Benchmark for Na2MnGe2Se6 (I4/mcm)

Band gap. Calculations give 1.54 eV with PBEsol with its own U and V, on the r2SCAN+rVV10 structure, 2.52 eV with HSEsol, 1.59 eV with r²SCAN, 1.88 eV with LAK, 3.31 eV with PBE0, 0.95 eV with optB86b-vdW, 0.99 eV with BLYP, 0.73 eV with DFT-LDA, 1.05 eV with GGA-PBE, 0.94 eV with GGA-PBEsol, 2.34 eV with HSE06, on the r2SCAN+rVV10 structure, 0.94 eV with rev-vdW-DF2, 2.34 eV with HSE and 1.62 eV with PBEsol-1/2, on the r2SCAN+rVV10 structure. In the lab it is 1.93 eV (optical gap, an indirect gap, at an unstated temperature, by UV-vis-NIR spectroscopy).

Volume. Calculations give 30.35 Å³/atom with BLYP, 25.76 Å³/atom with optB86b-vdW, 25.62 Å³/atom with vdW-DF3-opt2, 25.98 Å³/atom with rev-vdW-DF2, 23.76 Å³/atom with DFT-LDA, 28.17 Å³/atom with PBE0, 26.81 Å³/atom with r²SCAN, 27.62 Å³/atom with GGA-PBE, 26.13 Å³/atom with r2SCAN+D4, 28.13 Å³/atom with PBE+U, 26.47 Å³/atom with SCAN, 28.3 Å³/atom with HSE, 25.31 Å³/atom with GGA-PBEsol and 26.76 Å³/atom with HSEsol. Measurements give 26.19 Å³/atom (153 K, diffraction).

Lattice constant c. Calculations give 19.15 Å with PBE0, 19 Å with r2SCAN+D4, 19.44 Å with PBE+U, 18.37 Å with DFT-LDA, 18.71 Å with GGA-PBEsol, 19.42 Å with LAK, 19.73 Å with BLYP, 19.16 Å with HSE, 19.11 Å with r²SCAN, 19.55 Å with B3LYP, 18.93 Å with optB86b-vdW, 19.17 Å with GGA-PBE, 19.54 Å with RPBE and 18.87 Å with AM05. Experiment gives 19.077 Å (153 K, diffraction).

Lattice constant a. Calculations give 8.06 Å with HSE, 7.982 Å with r2SCANh, 7.821 Å with SCAN, 7.709 Å with vdW-DF-cx, 7.796 Å with optB88-vdW, 7.974 Å with r2SCAN0, 8.232 Å with RPBE, 8.045 Å with PBE0, 7.871 Å with r²SCAN, 7.963 Å with GGA-PBE, 7.745 Å with r2SCAN+rVV10, 7.874 Å with AM05, 7.715 Å with GGA-PBEsol and 7.543 Å with DFT-LDA. Experiment gives 7.772 Å (153 K, diffraction).